DFT results

formula & symmetry & case & functional & remark & result & experimental value \\
\hline
(11$\bar{2}$0) trigonal Li$_2$FCl surface & P3m1, No. 156 & film thickness 10.7 Å & optB88-vdW & - & computed lowest direct band-gap energy E$_{dir}$ 5.438 eV & - \\
(111) cuprite-type Ag$_2$O surface & - & film thickness 10.9 Å & PBEsol & - & E$_{vac}$ − E$_{VBM}$ 5.04 eV & - \\
(10$\bar{1}$0) hexagonal AlNiZr surface & P$\bar{6}$2m, No. 189 & film thickness 6.0 Å & r²SCAN & doubtful: it includes the strain energy of another functional's geometry & surface energy per unit area 2.28 J m⁻² & - \\
TiPO4 & Cmcm & Ge substituting for P, 25% Ge & PBEsol & - & unit-cell parameter a 5.489 Å; unit cell dimension b 8.045 Å; c lattice constant 5.914 Å; average bond length at the dopant site (4 nearest neighbors) 1.748 Å; relative change in volume per atom 2.451 % & - \\
SnSi3 & P-4m2 & - & PBE & - & unit-cell parameter a 4.059 Å; c lattice constant 5.795 Å & - \\
(100) t-HfO$_2$ surface & - & film thickness 3.6 Å & r²SCAN & - & E$_{vac}$ − E$_{VBM}$ 6.47 eV & - \\
InBi$_2$SbTe$_6$ & - & neutral vacancy on the Bi sublattice (V$_{\mathrm{Bi}}$) (site 2 of 2) in a sheet, 20-site supercell, all Δμ = 0 relative to the elemental phases & PBEsol & - & E$_{form}$ 2.07 eV & - \\
(110) rock-salt CdS surface & Fm$\bar{3}$m, No. 225 & film thickness 13.3 Å & PET-OMAD-S (machine-learned potential) & - & surface energy per unit area 0.73 J m⁻² & - \\
(010) orthorhombic RuTiO$_4$ surface & Cmmm, No. 65 & film thickness 13.2 Å & r²SCAN+rVV10 & - & total magnetic moment per atom 0.33 μB per atom & - \\
orthorhombic ordered Hf$_{0.75}$Zr$_{0.25}$O$_2$ & Amm2, No. 38 & vanadium dopant on a Hf site (site 2 of 2), substituted fraction x = 1/6 & HSEsol & - & computed E$_{LUMO}$ − E$_{HOMO}$ 2.672 eV; net spin magnetic moment per cell 1 μB; maximum spin magnetic moment on a single atom 0.976 μB & - \\
HgTe & - & (110) slab, approximately 7 Å thick, with Se on the outermost Te sites & HSE06@PBE & - & computed energy gap 0.98 eV & - \\
(11$\bar{2}$0) trigonal Zn$_2$PI surface & P3m1, No. 156 & film thickness 8.1 Å & PBE0@PBE & - & E$_{vac}$ − E$_{CBM}$ 2.76 eV & - \\
orthorhombic MoWSe$_3$Te & Pmn2$_1$, No. 31 & - & PET-OMAD-S+D3(BJ) (machine-learned potential) & without LO-TO splitting & highest phonon wavenumber at q = 0 (without LO–TO splitting) 330 1/cm & - \\
Al5PAs3Sb & R3m & neutral Sb-on-Al antisite (site 5 of 5), 70-atom cell, from the pure elements & PBE+D3(BJ) & doubtful: it includes the strain energy of another functional's geometry & E$_{form}$ 2.55 eV & - \\
(110) orthorhombic Zn$_3$SO$_2$ surface & Cmc2$_1$, No. 36 & film thickness 10.2 Å & rev-vdW-DF2 & - & computed lowest direct band-gap energy E$_{dir}$ 1.706 eV & - \\
monoclinic ordered In$_{0.5}$Al$_{1.5}$O$_3$ & Cm, No. 8 & - & HSE06@PBE & - & computed widest gap in the density of states around E$_F$ 4.979 eV; computed E$_{LUMO}$ − E$_{HOMO}$ 4.979 eV & - \\
orthorhombic Mo$_3$PtTe$_8$ & Pmm2, No. 25 & - & r²SCAN+rVV10 & - & near-Fermi-level density of states (DOS, window half-width ≈ 0.4 eV) 0.365 states/eV per atom & - \\
(100) tetragonal Pd$_2$EuSi$_2$ surface & I4/mmm, No. 139 & film thickness 4.2 Å & PW91 & - & work function 3.79 eV & - \\
SnGe4Si & P3m1 & - & r²SCAN & - & near-Fermi-level density of states (DOS, window half-width ≈ 0.4 eV) 0.052 states/eV per atom & - \\
rock-salt LaSe & Fm$\bar{3}$m, No. 225 & - & LDA & - & atomic volume 26.7 A^3/atom & volume 27.60 Å³/atom (diffraction) \\
cubic Si$_4$Ge$_3$C & P$\bar{4}$3m, No. 215 & - & optB88-vdW & - & atomic volume 18.6 A^3/atom & - \\
(001) rock-salt ScSb surface & - & film thickness 11.8 Å & PBE & - & surface energy per unit area 0.52 J m⁻² & - \\
(100) orthorhombic GaLiSSe surface & Pmn2$_1$, No. 31 & film thickness 9.7 Å & HSE06@PBE & - & computed energy gap 2.95 eV & - \\
orthorhombic ZrSe$_2$ & Pca2$_1$, No. 29 & - & PBE & - & atomic volume 23.6 A^3/atom & - \\